When NdRu2CP in Cmcm is calculated with PBEsol+SOC, the near-Fermi-level density of states (DOS, window half-width ≈ 0.2 eV) is 1.274 states/eV per atom, the maximum site-projected spin moment is 2.880 Bohr magnetons and the maximum absolute site-resolved orbital moment m_orb is 1.973 Bohr magnetons.
We ran MACE-MPA-0 (machine-learned potential) on BaMn2PBi in I4mm, #107 (remark: not the ground state; without LO-TO splitting) and found that its maximum zone-center phonon frequency (no LO-TO splitting) is 309 1/cm.
When Pb4BeSSe4 in I4/m, #87 is calculated with r2SCAN, the average electron effective mass is 0.23 m₀.
When cubic perovskite NbBaO3 (under biaxial strain of +2% in the (110) plane, other dimensions fixed) is calculated with PBEsol+DMFT, the largest local d moment surviving at long times in the paramagnet is 0.235 Bohr magnetons, the instantaneous d-shell moment (maximum over sites) is 1.495 Bohr magnetons and the mass enhancement m*/m is 1.277.
We ran PET-OMat-S (machine-learned potential) on Ti2Ge2Te7 in C2/m, #12 and found that its mean atomic volume is 32 A^3/atom.
When Zn2HgCdTe4 in Cm, #8 (biaxially strained by +0.5% in the (001) plane) is calculated with r2SCAN, the strain energy per atom is 0.327 meV per atom and the average in-plane stress (tensile positive) is 0.327 GPa.
We ran HSE12s on TiZrSSe3 in Pm, #6 (uniaxially strained by +1.5% along [001]) and found that its computed direct band gap is 0.819 eV.
In the lab, Cu3AsS4 (Pmn21) shows a volume of 18.37 Å³/atom (diffraction). When luzonite (Cu3AsS4) is calculated with PBEsol, the mean atomic volume is 18 A^3/atom.
We ran PBEsol on PbZr4SiN2 in P2/m, #10 and found that its bulk modulus B_0 is 149 GPa.
We ran LDA on HgTlBr3 in Pm-3m, #221 and found that its near-Fermi-level density of states (DOS, window half-width ≈ 0.2 eV) is 0.166 states/eV per atom.
In experiments on unstrained Nb3Pt (A15, Pm-3n), the band gap is 0 eV (a metal, no gap). We ran HSE12s on A15 Nb3Pt in Pm-3n (-3% biaxial strain in the (110) plane, other dimensions held) and found that its computed VBM–CBM gap is 0.0 eV.
We ran HSE06+D3 on Ge2H6Zn in P21/c, #14 (remark: doubtful) and found that its hole eff. mass (directional harmonic avg.) is 1.633 m₀.
We ran HSE06 on ZnPb2SnTe4 in P2/m and found that its computed VBM–CBM gap is 0.0 eV.
We ran MACE-MPA-0 (machine-learned potential) on Mo6HfP4 in P-6m2, #187 (pressure: 3 GPa) and found that its mean atomic volume is 14 A^3/atom.
We ran r2SCAN on bixbyite-type Ni2O3 and found that its near-Fermi-level density of states (DOS, window half-width ≈ 0.4 eV) is 0.312 states/eV per atom, its spin polarization near E_F is 95.83 % and its maximum site-projected spin moment is 0.964 Bohr magnetons.
We ran optPBE-vdW on Al2Co3 in P4/mmm, #123 and found that its mean atomic volume is 12 A^3/atom.
We ran PBEsol on MnSc3Mg2S8 in R-3m, #166 (pressure: 2 GPa) and found that its (V − V_0)/V_0 is -2.499 %.
We ran LDA (VWN) on RuScCs2O6 in Fm-3m, #225 and found that its near-Fermi-level density of states (DOS, window half-width ≈ 0.2 eV) is 0.446 states/eV per atom.
We ran HSE06 on PtMnSe4 in C2/m, #12 and found that its computed VBM–CBM gap is 0.0 eV.
When Al2Ag5 in I4/mmm, #139 (pressure: 2.5 GPa) is calculated with rSCAN, the reflectivity at 589 nm is 67.20 %, the 589 nm refractive index is 1.708, the extinction coefficient at 589 nm is 3.674, the 193 nm refractive index is 1.004 and the extinction coefficient at 193 nm is 1.300.
We ran TPSS on ψ-In2Au3 and found that its near-Fermi-level density of states (DOS, window half-width ≈ 0.2 eV) is 0.274 states/eV per atom.
We ran N12 on Ti2SiGeO8 in Pmma, #51 (remark: doubtful: it includes the strain energy of another functional's geometry) and found that its formation enthalpy is -2.6 eV atom⁻¹.
We ran PET-MAD-S 1.6 (machine-learned potential) on HfZr3Si8 in P-1 and found that its formation enthalpy is -0.6 eV atom⁻¹.
When Mo3WTe8 in Imm2 is calculated with r2SCAN+rVV10, the lattice parameter a is 3.547 Å, the b lattice parameter is 28.42 Å, the c-axis lattice parameter is 6.143 Å, the crystallographic density D_x is 8.007 g/cc, the average distance from each atom to its closest neighbor is 2.724 Å and the d_min(W–first shell) is 2.723 Å.
When Nb2V9 in C2/m, #12 is calculated with r2SCAN, the near-Fermi-level density of states (DOS, window half-width ≈ 0.4 eV) is 1.535 states/eV per atom.
We ran Stillinger-Weber (force field) on Zn2Cd5Se3Te4 in R3m, #160 and found that its mean atomic volume is 30 A^3/atom.
We ran HSEsol+SOC on Al5PtRu5Nb in I-4m2, #119 and found that its mean atomic volume is 13 A^3/atom.
When Al4Co6Rh3Ag3 in Cm, #8 is calculated with PBEsol, the mean atomic volume is 13 A^3/atom.
When AsGaO2S in P4mm, #99 is calculated with r2SCAN, the wavenumber of the lowest-lying optical phonon at the Brillouin zone centre (negative if imaginary) is -218.5 1/cm.
We ran HSE06+D3(BJ) on C20H10Br8O4 in P-1, #2 and found that its computed direct band gap is 3.059 eV and its hole eff. mass (directional harmonic avg.) is 1.980 m₀.
When ZnCoTi2 in P4/mmm, #123 is calculated with r2SCAN, the mean atomic volume is 14 A^3/atom.
When SrInCuS2Se in Cmcm is calculated with PBEsol, the hole eff. mass (directional harmonic avg.) is 1.025 m₀.